Computed values

formula; space group; system; measured; method; remark; result
tetragonal BiCuOSe; P4/nmm, no. 129; -; Debye temperature 243 K (298 K, from elastic constants); r2SCANh; -; Debye temperature 259 K
chalcopyrite CuInS₂; I4̄2d, no. 122; r2SCAN-optimized structure; band gap 1.5 eV (optical absorption and thermoreflectance); HISS; -; calculated least direct gap 1.69 eV
CsCl-type TlCl; -; -; zone-centre TO phonon 64 cm⁻¹ (far-infrared spectroscopy); PBE0; -; TO phonon at Γ 27.3 cm⁻¹
1T-ZrS₂; -; -; band gap 1.68 eV (1T); HSE06+D3; -; calculated band gap 1.4 eV
TmZn; Pm-3m; -; C44 52.2 GPa (300 K); LAK; -; "elastic constant C33 106 GPa; elastic constant C44 57.7 GPa; elastic constant C66 57.7 GPa"
double perovskite Cs₂TlAgBr₆; -; -; a = 11.08 Å; DFT (PBEsol); -; lattice constant a 11.005 Å
rocksalt AgF; -; -; zone-centre TO phonon 5.1 THz, or 170 cm⁻¹ (NaCl structure); r2SCAN-L; without LO-TO splitting; highest zone-center phonon 184 cm-1
AlB2-type TiB₂; P6/mmm, no. 191; -; bulk modulus 244 GPa; SCAN; -; bulk modulus 264 GPa
scheelite SrWO₄; -; r2SCAN-optimized structure; formation enthalpy -398.3 kcal/mol, or -2.879 eV/atom (298 K); RPA; -; formation energy -2.8 eV/atom
delta-MoN; P6₃mc, no. 186; -; -; r2SCAN0; -; magnetic moment 0.1 μB/atom
ottemannite Sn2S3; Pnma; -; a = 8.878, b = 3.751, c = 14.02 Å (diffraction, on the paper's own axes); HSE06 hybrid DFT; -; "lattice constant a 9.245 Å; lattice constant b 3.745 Å; lattice constant c 14.613 Å"
tetragonal CeRu₂Si₂; I4/mmm, no. 139; -; -; revPBE; -; spin moment of Ce 0.49 μB